Within rev-vdW-DF2, 3R-CuLaO₂ (under biaxial strain of +2.4% in the (0001) plane) is found to have a volume of 19.0 Å³/atom. In the lab, unstrained CuLaO2 (R-3m) shows a volume of 18.10 Å³/atom (diffraction).
CdCs₂O₄Zr (I-4) was studied in r2SCAN+D3(BJ), where its volume equals 21.4 Å³/atom.
Ca₂Cd₃O₆Zn (C2) was studied in GGA-PBEsol, where its volume equals 19.1 Å³/atom.
AlAu₂GaO₄ (P-6m2) was studied in GGA-PBEsol, where its volume equals 11.5 Å³/atom.
2H-tungsten(IV) selenide was studied in r2SCAN+D3(BJ)-ATM, where its volume equals 20.8 Å³/atom. As measured, it has a volume of 20.15 Å³/atom (diffraction).
CuPt-ordered Ga₀.₅Al₀.₅As was studied in GFN1-xTB (tight binding), where its volume equals 22.8 Å³/atom.
Within rVV10, In4SSe3Te2 (R3m) is found to have a volume of 27.8 Å³/atom.
Within GGA-PBEsol, Mo₅Ta (Cmmm) (at 15 GPa) is found to have a volume of 14.9 Å³/atom.